Simulation summary

Ag (Fm-3m) was studied in PBE, where its density of states within about 0.2 eV of the Fermi level equals 0.274 states/eV per atom, its mean Fermi velocity equals 13.95 10⁵ m/s, its shear modulus (Hill average) equals 27.52 GPa, its Young's modulus (Hill average) equals 74.98 GPa, its elastic constant C11 equals 110.5 GPa and its elastic constant C12 equals 80.86 GPa. When Ag (Fm-3m) is measured, the shear modulus is 30.3 GPa (fcc), the Young's modulus is 79 GPa (fcc), the C11 is 124 GPa (A1, single crystal, 298 K, adiabatic) and the C12 is 93 GPa (cubic, single crystal, 298 K, adiabatic).
PdCu (Pm-3m) (in the BePd lattice) was studied in PBE, where its mean Fermi velocity equals 4.086 10⁵ m/s.
Within HSE06@PBE, chalcopyrite ZnGeAs2 is found to have a calculated band gap of 0.92 eV. When it is measured, the band gap is 1.15 eV (chalcopyrite, 300 K).
Within PBEsol, anatase-type ZrO2 is found to have a volume of 14.2 Å³ per atom. When ZrO2 (P21/c) is measured, the volume is 11.72 Å³/atom (diffraction).
CdCl2 (R-3m) ((0001) in-plane biaxial strain of -1.2%) was studied in PBE+D3(BJ) (remark: doubtful), where its lattice thermal conductivity along the c axis at 300 K equals 0.867 W/(m K).
Pb3CaTe4 (Pm-3m) was studied in PBEsol, where its bulk modulus equals 44 GPa.
NbSiC2 (P-4m2) was studied in PBEsol, where its lowest optical phonon at the zone centre (negative if imaginary) equals 98.04 cm⁻¹.
GaInO3 II (-0.8% [0001] uniaxial strain) was studied in PBEsol, where its energy relative to the unstrained cell equals 0.490 meV/atom and its uniaxial stress, positive in tension equals -1.555 GPa.
Within vdW-DF-C09, alpha-NaN3 is found to have an energy relative to the R-3m structure of -3.50 meV/atom.
AlTi2N (P63/mmc) (+2.4% biaxial strain parallel to (0001), zero out-of-plane strain) was studied in PBEsol, where its mean distance to the nearest neighbour equals 2.278 Å, its shortest distance from Al to its first shell of neighbours equals 2.852 Å and its longest distance from Al to its first shell of neighbours equals 3.036 Å.
Within PET-OMAD-S (machine-learned potential), Ti3ZrC4 (Pm-3m) is found to have a formation energy of -0.85 eV per atom.
Within PBEsol, BaS (Fm-3m) (in the SrS lattice) is found to have a Poisson's ratio (Hill average) of 0.360.